Simulation summary

At the PET-OMat-S (machine-learned potential) level, BN$_6$Sc$_2$Y$_3$ (P3m1, #156) shows a formation energy per atom of -1.17 eV/atom. At the GGA-PBE level, Ni$_4$O$_8$SiTi (F-43m, #216) shows a magnetic moment of 0.57 μB/atom. According to LDA, C$_3$CrNbTa (I4mm, #107) has a ρ$_{calc}$ of 9.929 g/cm3, a ⟨d$_{NN}$⟩ of 2.080 angstrom, a unit-cell edge length a of 3.064 angstrom, a length of lattice vector c of 12.89 angstrom and a Cr-site bond length averaged over the 6 nearest neighbours of 2.141 angstrom. At the GGA-PBE level, AsBrCaCd (Pmm2, #25) shows a modulus of rigidity (Hill average) of 5.47 GPa, a Hill-averaged Young's modulus of 14.84 GPa, a Poisson's ratio ν$_H$ in the Hill approximation of 0.358, a longitudinal wave velocity of the polycrystalline aggregate of 2.659 km/s and an isotropic aggregate V$_S$ of 1.251 km/s. According to PET-OMat-S (machine-learned potential), BiHf$_2$KO$_6$ (Amm2, #38) (+0.75% biaxial strain in the (100) plane) has a strain energy of 1.283 meV atom⁻¹ and a mean in-plane normal stress in the tension-positive convention of 1.842 GPa. According to GGA-PBE, bismuth antimonate (P-4m2, #115) (at 12 GPa) has a unit-cell edge length a of 3.607 angstrom, a length of lattice vector c of 5.615 angstrom, a ρ$_{calc}$ of 8.971 g/cm3, a ⟨d$_{NN}$⟩ of 2.170 angstrom, a distance from antimony to the closest atom in its first coordination shell of 2.067 angstrom and a longest center-to-vertex distance in the Sb coordination polyhedron of 2.067 angstrom. At the PET-MAD-S 1.6 (machine-learned potential) level, Al3As2P (P3m1) shows a modulus of rigidity (Hill average) of 42.04 GPa, a Hill-averaged Young's modulus of 105.4 GPa, a C$_{11}$ of 135.8 GPa, a C$_{12}$ of 43.41 GPa, a C$_{13}$ of 34.64 GPa and a C$_{33}$ of 145.5 GPa. According to GGA-PBEsol, LiNbS$_2$ (P-6m2, #187) (-1.5% biaxial strain in the (0001) plane) has a strain component in the direction normal to (0001) of 0.938 %. According to GGA-PBEsol, ordered CoP$_{0.5}$As$_{0.5}$ (P-6m2, #187) has a formation energy per atom of -0.46 eV/atom. At the AM05 level, Al$_2$Ga (I4/mmm, #139) (-0.8% uniaxial strain along [100]) (remark: doubtful: the k-mesh, or the interpolation on it, may be too coarse) shows a D(E) averaged from about 0.2 eV below to about 0.2 eV above E$_F$ of 0.346 states/eV per atom and an avg. Fermi velocity v$_F$ of 13.22 10⁵ m/s. At the LDA level, Cl$_6$MnPb (Pmma, #51) (on the lattice of PbTiCl6) shows a magnetic moment of 0.48 μB/atom. At the GGA-PBEsol level, CsF$_6$Rb$_2$Sc (I4/m, #87) (+2.4% biaxial strain in the (110) plane, other dimensions held) (remark: doubtful) shows a harmonic average of the effective mass of holes over crystal directions of 4.409 m₀. According to LAK, InN$_2$Y (I4$_1$/amd, #141) has a harmonic average of the effective mass of holes over crystal directions of 0.658 m₀. According to GGA-PBE, Ag$_3$In$_3$Sb$_2$ (Pmm2, #25) has a D(E) averaged from about 0.2 eV below to about 0.2 eV above E$_F$ of 0.405 states/eV per atom. According to LDA, K2Se3 (Pnma) has an average volume per atom of 27.5 Å³ per atom. As measured, K2Se3 (Cmc21) has a volume of 30.89 Å³/atom (diffraction). According to PBE+D3, Cs$_4$I$_3$PSn (P-6m2, #187) (+1% uniaxial strain along [0001]) has a σ (uniaxial, tension positive) of 0.434 GPa. According to GGA-PBEsol, FeMnNi$_9$Pt (Amm2, #38) (+3% uniaxial strain along [100]) has a magnetic moment of 1.00 μB/atom. According to LAK, AsCa$_3$Sb (Pmm2, #25) (+1% biaxial strain in the (001) plane) (remark: doubtful) has a harmonic average of the effective mass of holes over crystal directions of 1.704 m₀. According to GGA-PBEsol, AlAs$_4$GaIn$_4$Sb$_2$ (P3m1, #156) (-0.8% uniaxial strain along [1-100]) has a unit-cell edge length a of 4.302 angstrom, a length of lattice vector c of 21.14 angstrom, a ρ$_{calc}$ of 5.356 g/cm3, a ⟨d$_{NN}$⟩ of 2.576 angstrom, a distance from indium to the closest atom in its first coordination shell of 2.633 angstrom and a longest center-to-vertex distance in the In coordination polyhedron of 2.825 angstrom. According to SCAN, TaNb2VN4 (R3m) (at 1.5 GPa) has an average volume per atom of 10.3 Å³ per atom. At the PW91 level, CaO$_6$PbSn$_2$ (P4/mmm, #123) (remark: doubtful: it includes the strain energy of another functional's geometry) shows a formation energy per atom of -1.78 eV/atom. According to LDA, N$_8$Sc$_7$Y (P4/mmm, #123) has a formation energy per atom of -2.35 eV/atom. At the GGA-PBEsol level, manganese silicide (P2$_1$3, #198) (on the lattice of MnGe) shows a ⟨d$_{NN}$⟩ of 2.342 angstrom and a Si-site bond length averaged over the 13 nearest neighbours of 2.692 angstrom. At the GGA-PBE level, Pb2ZrNbO6 (P4/mmm) shows an average volume per atom of 14.2 Å³ per atom. According to GGA-PBEsol, ScTaCdAs (Pmmn) (on the lattice of ScTaZnAs) has a calculated band gap of 0.00 eV. At the HSE level, sodium metatantalate (Amm2, #38) shows a calculated minimum vertical band gap of 4.573 eV. Experiment gives NaTaO3 (orthorhombic, Pnma) a band gap of 4.1 eV (direct). According to GGA-PBE, AuIn (P4/mmm, #123) (+2% uniaxial strain along [001]) has a D(E) averaged from about 0.2 eV below to about 0.2 eV above E$_F$ of 0.324 states/eV per atom, a strain energy of 2.347 meV atom⁻¹ and a σ (uniaxial, tension positive) of 1.697 GPa. According to r²SCAN, Co$_2$Pd (P-3m1, #164) has a D(E) averaged from about 0.2 eV below to about 0.2 eV above E$_F$ of 0.792 states/eV per atom, an avg. Fermi velocity v$_F$ of 3.918 10⁵ m/s, a spin polarization near the Fermi level of -64.70 % and a largest on-site spin moment of 2.038 μB. According to PBE+D3(BJ), Al$_2$InP$_3$ (P3m1, #156) (+3.6% shear strain between [0001] and [1-100]) has a calculated band gap of 1.24 eV. According to GGA-PBEsol, triiron tetrasulfide (Fd-3m, #227) has a formation energy per atom of -0.49 eV/atom. At the r2SCAN+rVV10 level, trigonal elemental selenium (-3.6% biaxial strain in the (0001) plane) (remark: doubtful: it relaxed to a cell whose proportions differ from the given one's by over 8%) shows a calculated minimum vertical band gap of 0.810 eV. As measured, unstrained Se (P3221) has a smallest direct gap of 1.95 eV (at an unstated temperature). At the SevenNet-l3i5+D3(BJ) (machine-learned potential) level, InAl5N6 (R3) shows a formation energy per atom of -1.25 eV/atom.